Task: estimate the GGA-PBE result for a Hg-on-In substitution (next to 3 As and 1 P) in ordered InP0.4As0.6 (Cm, #8) (1 in 15).
Answer: ΔE_sub 1.22 eV

Task: estimate the optB88-vdW result for ordered Zr0.75Ti0.25Te2 (P2/m, #10) (remark: doubtful: the average over energy may be far from the value at the Fermi level itself, and can even change the other way).
Answer: density of electronic states g(E) within roughly 0.4 eV on either side of the Fermi level 0.354 states/eV per atom

Q: What does BLYP give for GeSiCSn (R3m) (remark: doubtful: it includes the strain energy of another functional's geometry)?
A: The formation energy from the elements is 0.42 eV per atom.

Q: What does GGA-PBEsol give for a N-on-O substitution in potassium auride oxide (Pm-3m, #221) (1 in 7)?
A: The cell length a is 5.225 Å, the ⟨d⟩ from the doped site to its 6 NNs is 2.698 Å and the per-atom volume change ΔV/V0 is 1.165 %.

Task: estimate the GGA-PBEsol result for a nanosheet of ordered In0.5Ga0.5Te.
Answer: electron affinity (EA) 3.86 eV

Q: What does SevenNet-l3i5 (machine-learned potential) give for strontium magnesium fluoride(010) (Cmc2_1, #36) (22.1 Å film)?
A: The surface energy σ is 0.39 J m⁻².

Task: estimate the PW91 result for the (001) face of BeHg2Zn intermetallic (P2_1, #4) (18.8 Å film).
Answer: calculated energy band gap 0.00 eV

Q: What does rev-vdW-DF2 give for ordered GeSe0.5S0.5 (Pm, #6)?
A: The isotropic shear modulus μ (Hill approximation) is 25.65 GPa, the VRH-averaged elastic modulus E is 63.71 GPa, the mixing energy relative to GeS and GeSe in the R3m structure is 8.188 meV per atom, the Poisson's ratio from the Hill-averaged bulk and shear moduli is 0.242, the polycrystalline longitudinal sound velocity is 4.010 km s⁻¹ and the transverse wave speed cT in a polycrystalline solid is 2.339 km s⁻¹.

Q: What does r²SCAN give for a neutral Se vacancy in Cd2 Hg1 Se1 Te2 (P3m1, #156) (24-atom cell)?
A: The calculated maximum gap around the Fermi energy is 0.718 eV and the calculated ε(lowest unoccupied) − ε(highest occupied) is 0.718 eV.

Q: What does PET-OMat-S (machine-learned potential) give for the (100) face of lithium lanthanum vanadium oxide (LiLaVO4) (P4/nmm, #129) (3.8 Å film)?
A: The surface energy σ is 0.65 J m⁻².

Task: estimate the HSE06@PBE result for Ge1 Li1 O5 Ta1 (C2/c, #15).
Answer: calculated energy band gap 5.78 eV

Q: What does optB88-vdW give for a nanosheet of zirconium tin selenide (ZrSn3Se8) (P-3m1, #164) (1 layer)?
A: The energy of cleavage is 0.37 J m⁻².

Experimentally, Zr3N4 (cubic (c-Zr3N4), I-43d) has a bulk modulus of 219 GPa.
Task: estimate the GGA-PBEsol result for zirconium(IV) nitride (I-43d, #220).
Answer: bulk modulus 113 GPa

Q: What does r²SCAN give for a (10-11) film of CaZn2Sb2 (about 14 Å thick, with Mg for the outermost Zn)?
A: The VBM depth below vacuum is 3.62 eV.

Q: What does GGA-PBE give for a Sn-on-Al substitution in scandium gallium aluminum nitride (ScGaAlN3) (I4mm, #107) (under -2% of biaxial strain in the (001) plane, 1 in 5) (remark: doubtful: it includes the strain energy of another functional's geometry)?
A: The ΔE_sub is 4.18 eV.

Task: estimate the GGA-PBEsol result for rock-salt lanthanum monosulfide(001) (Fm-3m, #225) (11.6 Å film).
Answer: density of electronic states g(E) within roughly 0.2 eV on either side of the Fermi level 0.548 states/eV per atom

Q: What does GGA-PBE give for a Cu-on-Ir substitution (site 5 of 6) in Ir11Ni intermetallic (P-6m2, #187) (9.09% Cu)?
A: The cell length a is 2.734 Å, the lattice parameter c is 26.20 Å, the ⟨d⟩ from the doped site to its 12 NNs is 2.701 Å and the per-atom volume change ΔV/V0 is -1.153 %.

Task: estimate the PBE+D3 result for a sheet of Sb4SSe2Te3 (Cm) (1 layer).
Answer: formation energy from the elements -0.14 eV per atom

Q: What does r²SCAN give for Ge3 Si2 Sn1(11-20) (P3m1, #156) (8.1 Å film, hydrogen-capped)?
A: The calculated energy band gap is 1.41 eV.

Task: estimate the r²SCAN result for ordered Al0.75Ga0.25As (P-43m, #215).
Answer: cell volume per atom 22.8 Å³ per atom

Task: estimate the GGA-PBEsol result for a neutral O interstitial in α-cristobalite SiO2 (P41212) (24-atom cell).
Answer: maximum displacement of a host atom from its unrelaxed position 0.855 Å

Task: estimate the GGA-PBEsol result for a neutral S vacancy (site 1 of 4) in S4 Se1 Te1 Zn6 (P3m1, #156) (36-atom cell).
Answer: average outward breathing displacement of the defect's nearest neighbours -0.268 Å and maximum displacement of a host atom from its unrelaxed position 0.548 Å

Q: What does PET-MAD-S 1.6 (machine-learned potential) give for aluminum indium fluoride (Al2InF9) (P-3m1, #164) (remark: doubtful: the cell and its end members may not have kept one structure)?
A: The mixing energy relative to AlF3 and InF3 in the Pm-3m structure is 14.67 meV per atom.

Measurements on SrSi2 (P4332) find a band gap of 0.04 eV (polycrystal, electrical transport).
Q: What does r²SCAN give for β-SrSi2 (I41/amd)?
A: The calculated energy band gap is 0.00 eV.